DFT results

When monoclinic ordered InTe0.125Se0.125S0.75 (Cm, monoclinic) is calculated with DFT-PBE, the lattice parameter a is 10.06 Å, the unit-cell parameter b is 8.167 Å and the unit-cell edge length c is 11.86 Å. We ran DFT-PBE on rhombohedral Cu3TeS3Cl (R3m, rhombohedral) (biaxially strained by +0.8% in the (0001) plane) and found that its lattice parameter a is 7.497 Å and its unit-cell edge length c is 10.26 Å. In experiments on unstrained Cu3TeS3Cl (R3m), a = 7.35, c = 10.387 Å (diffraction).